Calculated properties

Within r2SCAN+rVV10, the (11-20) face of AgCrTe2 (R-3m) (slab thickness = 5.9 Å) is found to have a specific surface energy of 0.61 J/m2.

A slab model of the (010) surface of RhCu5 (approximately 7 Å thick, with Ni on the outermost Cu sites) was studied in HSE12s, where its computed band gap E_g equals 0.00 eV.

Within PBEsol, Cu5AuSn2 (Amm2) is found to have an average DOS within approximately ±0.4 eV of the Fermi level of 0.268 states/eV per atom.

Within SOGGA, the (110) face of Ru4Ni (Immm) (slab thickness = 8.6 Å) (remark: doubtful: it includes the strain energy of another functional's geometry) is found to have a specific surface energy of 2.91 J/m2.

Ga(Al) in Mg3Zn8Al (R3m) (1-in-4 replacement) was studied in HSE06 (remark: doubtful), where its average DOS within approximately ±0.4 eV of the Fermi level equals 0.221 states/eV per atom.

Within r²SCAN, the (010) surface of TaO2 (P21/c) (4.8 Å film) is found to have a computed band gap E_g of 0.64 eV. Experiment gives TaO2 (P42/mnm) a band gap of 0.3 eV (film, spectroscopic ellipsometry).

Within r2SCAN+rVV10, neutral V(Tl) in TlSnCl3 (R-3) (30-site supercell) is found to have an average outward breathing displacement of the defect's nearest neighbours of -0.274 angstrom and a largest displacement magnitude among host-lattice atoms of 0.713 angstrom.

Within r²SCAN, the (010) surface of Ti2V2C3 (C2/m) (4.5 Å film) (remark: doubtful: it includes the strain energy of another functional's geometry) is found to have a specific surface energy of 3.48 J/m2.

Within PBEsol, the (010) face of In2AlSb3 (Imm2) (slab thickness = 6.8 Å) is found to have an ionization potential of 4.69 eV.

Neutral V(Sb) (site 2 of 8) in InGa5Al2Sb8 (P1) (32-atom supercell, elemental reference states) was studied in HSE06 (remark: doubtful: it includes the strain energy of another functional's geometry), where its formation energy E_f equals 2.85 eV.

Within r²SCAN, RhAg5Au3 (Imm2) is found to have an average DOS within approximately ±0.4 eV of the Fermi level of 0.458 states/eV per atom and a mixing enthalpy with respect to I4/mmm RhAu8 and I4/mmm RhAg8 of -53.06 meV per atom.

Within r2SCAN+rVV10, Ni(Pt) in LaPt4Zn (F-43m) (1-in-16 replacement) is found to have an average DOS within approximately ±0.4 eV of the Fermi level of 0.414 states/eV per atom.

Within mBEEF, Ni(Fe) in Sc3FeSi3 (C2/m) (1-in-6 replacement) is found to have an average DOS within approximately ±0.4 eV of the Fermi level of 0.566 states/eV per atom.

Within r2SCAN+SOC, BaAgIn6 (P4/mmm) is found to have an average DOS within approximately ±0.4 eV of the Fermi level of 0.314 states/eV per atom.

Within PBEsol, the (001) face of SrLa2SnO6 (P21/c) (slab thickness = 12.0 Å) is found to have an ionization potential of 5.05 eV.

Ag4Sb3AsSe4 (Pm) was studied in r²SCAN, where its spectral reflectance at 589 nm equals 35.38 %, its refractive index at 589 nm equals 3.552, its extinction coefficient at 589 nm equals 1.125, its refractive index at 193 nm equals 1.921 and its extinction coefficient at 193 nm equals 1.711.